Calculated properties

Crystal	Space group	System	Theory	Remark	Result	experiment
HfAsTe	Immm	-	Boltzmann equation in the hybrid HSE06	without scattering by electrons; metallic, and in good metals electrons carry most of the heat; the lattice part leaves out scattering by electrons, so may be too high	lattice thermal conductivity anisotropy ratio κ_max/κ_min at 300 K (BTE, HSE06) 1.44; smallest principal value of the HSE06 BTE lattice thermal conductivity tensor at 300 K 11.27 W/m-K; average lattice thermal conductivity at 300 K (HSE06) 14.3 W/m-K	-
1T-MoS2	-	-	optB86b-vdW	-	magnetization M 0.00 μB per atom	-
SrLaCuSi3	Cmmm	-	r²SCAN	-	ratio of the second-largest to the largest principal plasma energy 0.92; planar-surface αs 55 %; daylight transmittance at a film thickness of 10 nm 28 %; −ε′/ε″ (633 nm) 0.00; reflectivity R(λ = 633 nm) 41 %; reflectance contrast between polarisations at 633 nm 21 points	-
red ZnP2	-	-	Boltzmann equation in r2SCAN	-	coherence fraction κC/(κP + κC) at 300 K from r2SCAN BTE calculations 1.00 %; r2SCAN Boltzmann-transport lattice thermal conductivity anisotropy (highest/lowest direction) at 300 K 1.14; r2SCAN BTE phonon thermal conductivity κph in the direction of poorest heat conduction at 300 K 17.91 W/m-K; mean relative spectral width of the phonon modes at 300 K from Boltzmann transport theory at the r²SCAN level 0.70 %; average κL at 300 K (BTE, r2SCAN) 19.63 W/m-K; isotropically averaged lattice contribution to the thermal conductivity for a crystallite size of 20 nm at 300 K (DFT, r2SCAN) 2.31 W/m-K	thermal conductivity = 14 W/(m K) (single crystal, 300 K)
CuCd2GaS4	Cm	-	r²SCAN	-	density 4.46 g/cm³; decomposition energy (negative if stable) 76 meV/atom; cohesive energy Ec 3.27 eV per atom	-
Fe7Al12	P-1	-	r2SCAN+DMFT at 600 K with a fixed double counting	-	relative change in ρ at one-tenth of the assumed scattering rate 16 %; paramagnetic-state electron thermal conductivity at 600 K from dynamical mean-field theory 7.1 W/m-K	-
BaBi3	Pm-3m	(211) surface	r2SCAN+rVV10	-	surface energy per unit area 0.52 J/m²	-
Na2ZnGeO4	Pc	-	Boltzmann equation in the hybrid HSE06	-	HSE06 BTE fraction of phonon thermal conductivity arising from intermode tunneling at 300 K 4.91 %; lattice thermal conductivity anisotropy ratio κ_max/κ_min at 300 K (BTE, HSE06) 1.33; smallest principal value of the HSE06 BTE lattice thermal conductivity tensor at 300 K 6.10 W/m-K; avg. phonon linewidth/frequency (300 K, BTE, HSE06) 2.11 %; average lattice thermal conductivity at 300 K (HSE06) 7.1 W/m-K	-
Zr2TiO6	P42/mnm	-	r²SCAN	-	static dielectric constant ε0 77.8	-
PbGeO3	R-3	-	r²SCAN	-	shear modulus μ 24 GPa; modulus of elasticity in tension 60 GPa	-
Sc2NiIn8	P4/mmm	-	first-order quasi-harmonic phonons in HSE06 (with r2SCAN's k-mesh correction)	-	absolute ratio of negative- to positive-Grüneisen mode contributions to thermal expansion at 300 K (HSE06) 0.00 %	-
ThRh2Cu	P4/mmm	-	r²SCAN	-	V/N 17.0 Å^3/atom	-
Ho3Pt4Al7	C2/m	-	r2SCAN, from the optical spectrum	-	ħω_p (Drude) 3.71 eV	-
Na2ZnSe2	Ibam	-	strained cells' levels (r2SCAN, without spin-orbit coupling)	-	deformation potential E_def of the valence band 0.6 eV	-
Ni4(PO4)3	I-42d	temperature: 300, grain: 20	Boltzmann equation in PET-OMat, on a structure that the potential relaxed and DFT didn't	without scattering by electrons or spins; metallic, and in good metals electrons carry most of the heat; the lattice part leaves out scattering by electrons, so may be too high	κph,b (300 K, MLIP + BTE) 4.30 W/m-K; lattice contribution to the c-axis thermal conductivity at 300 K from Boltzmann transport theory with a machine learning potential (MLP) 2.97 W/m-K; average lattice thermal conductivity at 300 K for a grain size of 20 nm (BTE, machine-learning potential) 1.96 W/m-K	-
Sc5Si6(151) slab	Cmmm	-	r²SCAN	-	work function φ 4.06 eV	-
La2MgNiO6	R-3	-	BSE on r2SCAN	-	oxygen K-edge XANES linear dichroic signal 0.10 Mb; Bethe-Salpeter exciton binding energy Eb of the first O 1s absorption peak 1.5 eV	-
Ga4GeSb2Te	I-42m	-	Boltzmann equation in r2SCAN	-	coherence fraction κC/(κP + κC) at 300 K from r2SCAN BTE calculations 0.77 %; r2SCAN Boltzmann-transport lattice thermal conductivity anisotropy (highest/lowest direction) at 300 K 1.08; r2SCAN BTE phonon thermal conductivity κph in the direction of poorest heat conduction at 300 K 12.41 W/m-K; mean relative spectral width of the phonon modes at 300 K from Boltzmann transport theory at the r²SCAN level 0.72 %; average κL at 300 K (BTE, r2SCAN) 13.05 W/m-K; isotropically averaged lattice contribution to the thermal conductivity for a crystallite size of 20 nm at 300 K (DFT, r2SCAN) 2.77 W/m-K	-
Ti4Re3Al	Pmmm	-	r²SCAN	-	calculated band gap 0.00 eV	-
pyrite-type SnO2	-	-	HSE	-	calculated band gap 2.57 eV	SnO2 (P42/mnm): band gap = 3.6 eV (n-type)
Ti4Al2CO	Pmma	-	r²SCAN	-	B0 158 GPa	-
anti-Th3P4-type Y4Sb3(310) slab	-	-	r2SCAN+rVV10	-	surface energy per unit area 1.06 J/m²	-
NbIBr3(013) slab	Immm	-	r2SCAN+rVV10	-	surface energy per unit area 0.15 J/m²	-
BiThTe	P4/nmm	-	r2SCAN+rVV10	-	B0 73 GPa	-
ordered Hg0.5Zn0.5Te0.5S0.5	R3m	-	Boltzmann equation in r2SCAN	without scattering by electrons	r2SCAN Boltzmann-transport lattice thermal conductivity anisotropy (highest/lowest direction) at 300 K 1.79; r2SCAN BTE phonon thermal conductivity κph in the direction of poorest heat conduction at 300 K 1.30 W/m-K; average κL (r2SCAN, 300 K) 1.99 W/m-K	-
Al4Bi3As	P-43m	-	AMSET without the carriers' screening of phonons (r2SCAN's bands fitted to HSE06's, with spin-orbit coupling)	-	S (AMSET, ne = 10¹⁹ cm⁻³, T = 900 K) -116 uV/K; Fröhlich scattering rate for electrons in the pristine material at 900 K 13.4 per ps	-
ordered Cd0.8Zn0.2O	Cmc21	temperature: 600	Boltzmann equation in r2SCAN	-	mean relative spectral width of the phonon modes at 600 K from Boltzmann transport theory at the r²SCAN level 4.17 %	-
ordered Sc0.25Al0.75N(011) slab	Amm2	-	r²SCAN	may be polar	surface energy per unit area 2.57 J/m²	-
ScMn6Si6	P6/mmm	-	r²SCAN	-	V/N 13.0 Å^3/atom	-
Fe3Si	Pm-3n	-	r²SCAN	-	E_form -0.22 eV per atom	Fe3Si (Fm-3m): formation enthalpy = -93.8 kJ/mol (298 K)
CeCd(PO4)2	I-4m2	-	HSE	-	calculated band gap 3.14 eV	-
corundum (Al2O3)	-	-	PBE0	-	static dielectric constant ε0 10.0	static permittivity = 10 (corundum, microwave ceramic)